First-principles data

HgZn3SSe3 (space group Pm) | Stillinger-Weber (force field) | average volume per atom: 23.3 Å³/atom
strontium tungstate (space group I4_1/amd), lattice parameters set to BaWO4 values | r2SCAN | C33: 79.12 GPa | C44: 17.67 GPa | VRH Poisson's ratio: 0.254 | polycrystalline P-wave velocity: 3.292 km s⁻¹ | polycrystalline transverse sound velocity: 1.891 km s⁻¹ | Debye temperature derived from elastic moduli: 233.0 K
NbV2TiO8 (space group P2/m), under 2.5 GPa pressure | r2SCAN | density of states within about 0.4 eV of the Fermi energy: 0.366 states/eV per atom | spin polarization near the Fermi level: 96.18 % | maximum spin magnetic moment on a single atom: 1.434 Bohr magnetons
ZnMg2Se2Te (space group Cmc2_1) | r2SCAN | formation energy from the elements: -1.13 eV per atom
PtPdGe (space group P6_3mc), -1.2% equibiaxial strain in (0001) | SCAN | density of states within about 0.2 eV of the Fermi energy: 0.318 states/eV per atom
Ru2MoTi (space group P4/mmm), -1.6% equibiaxial strain in (100) | AM05 (remark: doubtful: the average over energy may be far from the value at the Fermi level itself, and can even change the other way) | density of states within about 0.2 eV of the Fermi energy: 0.762 states/eV per atom
WV2O8 (space group Cmm2), -0.5% equibiaxial strain in (001) | r2SCAN | average volume per atom: 12.8 Å³/atom
wurtzite manganese telluride, -1% equibiaxial strain in (10-10) | PBEsol (remark: not the ground state) | average volume per atom: 30.4 Å³/atom; vs observed: unstrained MnTe (P63/mmc): volume = 24.89 Å³/atom (diffraction)